DFT results

crystal	space group	functional	remark	highest phonon wavenumber at q = 0 (without LO–TO splitting) [cm-1]	experiment
orthorhombic CoSi	Pnma	GGA-PBEsol	without LO-TO splitting	466	CoSi (B20 cubic, P213): highest zone-centre phonon 423.4 cm⁻¹ (single crystal, 40 K, inelastic neutron scattering)